formula	symmetry	observed	functional	result
Cs2RbMg3H9	R-3m, rhombohedral	-	PET-OMAD-S+D3(BJ) (machine-learned potential)	G_H 21.22 GPa; isotropic Young's modulus in the Voigt–Reuss–Hill (VRH) scheme 50.75 GPa; C11 54.86 GPa; C12 18.02 GPa; C13 6.61 GPa; C33 78.88 GPa
alpha-strontium disilicide	-	-	DFT (PBEsol)	G_H 32.01 GPa; isotropic Young's modulus in the Voigt–Reuss–Hill (VRH) scheme 82.15 GPa; C11 86.67 GPa; C12 51.42 GPa; C44 47.70 GPa; highest zone-center phonon frequency of the computed cell 419.6 cm⁻¹
Ba4Mg2Sb3As	Cm	-	DFT (PBEsol)	G_H 19.00 GPa; isotropic Young's modulus in the Voigt–Reuss–Hill (VRH) scheme 47.97 GPa; Poisson's ratio (Voigt–Reuss–Hill average) 0.262; polycrystalline longitudinal elastic wave velocity v_l 3.497 km s⁻¹; shear sound speed (polycrystalline) 1.985 km s⁻¹
TaNb2Au6In3	Cmmm	-	PET-OMAD-S (machine-learned potential)	G_H 19.31 GPa; isotropic Young's modulus in the Voigt–Reuss–Hill (VRH) scheme 54.96 GPa; Poisson's ratio (Voigt–Reuss–Hill average) 0.423; polycrystalline longitudinal elastic wave velocity v_l 3.164 km s⁻¹; shear sound speed (polycrystalline) 1.157 km s⁻¹; elastic-constant Debye temperature T_D 148.8 K
Cd2Zn4Se3Te3	P3m1, trigonal	-	PET-OMAD-S (machine-learned potential)	G_H 18.07 GPa; isotropic Young's modulus in the Voigt–Reuss–Hill (VRH) scheme 48.41 GPa; C11 77.93 GPa; C12 35.53 GPa; C13 33.18 GPa; C33 92.82 GPa
TiNb2Al	P42/mmc, tetragonal	-	MACE-MPA-0 (machine-learned potential)	G_H 64.25 GPa; isotropic Young's modulus in the Voigt–Reuss–Hill (VRH) scheme 166.7 GPa; C11 267.5 GPa; C12 76.92 GPa; C13 86.72 GPa; C33 205.0 GPa
IrWO5	Amm2, orthorhombic	-	MACE-MPA-0 (machine-learned potential)	G_H 54.46 GPa; isotropic Young's modulus in the Voigt–Reuss–Hill (VRH) scheme 146.7 GPa; Poisson's ratio (Voigt–Reuss–Hill average) 0.347; polycrystalline longitudinal elastic wave velocity v_l 5.417 km s⁻¹; shear sound speed (polycrystalline) 2.624 km s⁻¹; elastic-constant Debye temperature T_D 367.1 K
V2Pt3Pd	Pmm2	-	SevenNet-0 (machine-learned potential)	G_H 52.23 GPa; isotropic Young's modulus in the Voigt–Reuss–Hill (VRH) scheme 145.1 GPa; Poisson's ratio (Voigt–Reuss–Hill average) 0.390; polycrystalline longitudinal elastic wave velocity v_l 4.392 km s⁻¹; shear sound speed (polycrystalline) 1.868 km s⁻¹; elastic-constant Debye temperature T_D 256.8 K
Ni2CuGa4	I4/mmm, tetragonal	-	SevenNet-l3i5 (machine-learned potential)	G_H 23.87 GPa; isotropic Young's modulus in the Voigt–Reuss–Hill (VRH) scheme 67.08 GPa; C11 127.0 GPa; C12 113.4 GPa; C13 107.2 GPa; C33 157.4 GPa
AuPbBi	F-43m, cubic	-	MACE-MPA-0 (machine-learned potential)	G_H 9.59 GPa; isotropic Young's modulus in the Voigt–Reuss–Hill (VRH) scheme 27.08 GPa; C11 77.07 GPa; C12 38.51 GPa; C44 5.76 GPa; Poisson's ratio (Voigt–Reuss–Hill average) 0.412
LiIr2Ge2	I4/mmm, tetragonal	-	MACE-MPA-0 (machine-learned potential)	G_H 30.21 GPa; isotropic Young's modulus in the Voigt–Reuss–Hill (VRH) scheme 82.69 GPa; C11 167.3 GPa; C12 91.72 GPa; C13 75.49 GPa; C33 133.8 GPa
Be2Pb2P3Sb	C2, monoclinic	-	hybrid DFT (HSE06)	G_H 43.07 GPa; isotropic Young's modulus in the Voigt–Reuss–Hill (VRH) scheme 105.8 GPa; Poisson's ratio (Voigt–Reuss–Hill average) 0.229; polycrystalline longitudinal elastic wave velocity v_l 4.529 km s⁻¹; shear sound speed (polycrystalline) 2.686 km s⁻¹; elastic-constant Debye temperature T_D 313.7 K
aluminum orthoarsenate	Fd-3m, cubic	-	MACE-MPA-0 (machine-learned potential)	G_H 60.44 GPa; isotropic Young's modulus in the Voigt–Reuss–Hill (VRH) scheme 163.3 GPa; C11 212.0 GPa; C12 168.3 GPa; C44 116.0 GPa; highest zone-center phonon frequency of the computed cell 966.5 cm⁻¹
Cs3La3Te5S	Cm, monoclinic	-	MACE-MPA-0 (machine-learned potential)	G_H 13.36 GPa; isotropic Young's modulus in the Voigt–Reuss–Hill (VRH) scheme 33.84 GPa; highest zone-center phonon frequency of the computed cell 178.5 cm⁻¹; excess enthalpy over a mechanical mixture of R3m CsLaTe2 and R3m CsLaS2 8.483 meV/atom; Poisson's ratio (Voigt–Reuss–Hill average) 0.266; polycrystalline longitudinal elastic wave velocity v_l 2.958 km s⁻¹
zinc diphosphide	Pna21, orthorhombic	ZnP2 (P43212): shear modulus 39.3 GPa (by ultrasound, on a single crystal)	SevenNet-0 (machine-learned potential)	G_H 14.04 GPa; isotropic Young's modulus in the Voigt–Reuss–Hill (VRH) scheme 38.31 GPa; highest zone-center phonon frequency of the computed cell 349.8 cm⁻¹; Poisson's ratio (Voigt–Reuss–Hill average) 0.364; polycrystalline longitudinal elastic wave velocity v_l 4.336 km s⁻¹; shear sound speed (polycrystalline) 2.005 km s⁻¹
AgCuAl2O4	P-6m2, hexagonal	-	PET-OMAD-S (machine-learned potential)	G_H 70.12 GPa; isotropic Young's modulus in the Voigt–Reuss–Hill (VRH) scheme 185.2 GPa; C11 294.9 GPa; C12 81.68 GPa; C13 79.77 GPa; C33 521.4 GPa
RbNaLi2Se2	P4mm, tetragonal	-	PET-OMat-S (machine-learned potential)	G_H 10.61 GPa; isotropic Young's modulus in the Voigt–Reuss–Hill (VRH) scheme 26.93 GPa; C11 47.87 GPa; C12 3.01 GPa; C13 11.92 GPa; C33 27.81 GPa
RhInSn	Ima2, orthorhombic	-	MACE-MPA-0 (machine-learned potential)	G_H 41.40 GPa; isotropic Young's modulus in the Voigt–Reuss–Hill (VRH) scheme 107.8 GPa; highest zone-center phonon frequency of the computed cell 164.1 cm⁻¹; excess enthalpy over a mechanical mixture of I4/mcm RhSn2 and I4/mcm RhIn2 13.48 meV/atom; Poisson's ratio (Voigt–Reuss–Hill average) 0.301; polycrystalline longitudinal elastic wave velocity v_l 3.963 km s⁻¹
Ga2Al3P3Sb2	R3m, rhombohedral	-	SevenNet-l3i5 (machine-learned potential)	G_H 30.38 GPa; isotropic Young's modulus in the Voigt–Reuss–Hill (VRH) scheme 78.59 GPa; C11 106.6 GPa; C12 41.44 GPa; C13 39.27 GPa; C33 118.2 GPa
Ag2CuSbTe4	I-42m, tetragonal	-	PET-OMAD-S (machine-learned potential)	G_H 8.89 GPa; isotropic Young's modulus in the Voigt–Reuss–Hill (VRH) scheme 25.10 GPa; C11 55.51 GPa; C12 41.71 GPa; C13 43.46 GPa; C33 55.81 GPa
cubic titanium disulphide	-	-	DFT (r2SCAN)	G_H 34.25 GPa; isotropic Young's modulus in the Voigt–Reuss–Hill (VRH) scheme 84.91 GPa; C11 87.29 GPa; C12 37.85 GPa; C44 42.62 GPa; Poisson's ratio (Voigt–Reuss–Hill average) 0.239
WNi3Zn2	P4/mmm, tetragonal	-	PET-OMat-S (machine-learned potential)	G_H 77.10 GPa; isotropic Young's modulus in the Voigt–Reuss–Hill (VRH) scheme 201.4 GPa; C11 283.9 GPa; C12 112.6 GPa; C13 142.1 GPa; C33 206.3 GPa
Hg6S5Se	P3m1	-	PET-MAD-S 1.6 (machine-learned potential)	G_H 12.47 GPa; isotropic Young's modulus in the Voigt–Reuss–Hill (VRH) scheme 34.64 GPa; C11 70.14 GPa; C12 47.02 GPa; C13 38.87 GPa; C33 80.98 GPa
chalcopyrite magnesium silicon diphosphide	-	-	DFT (PBEsol)	G_H 31.98 GPa; isotropic Young's modulus in the Voigt–Reuss–Hill (VRH) scheme 84.10 GPa; C11 123.8 GPa; C12 54.71 GPa; C13 65.43 GPa; C33 78.34 GPa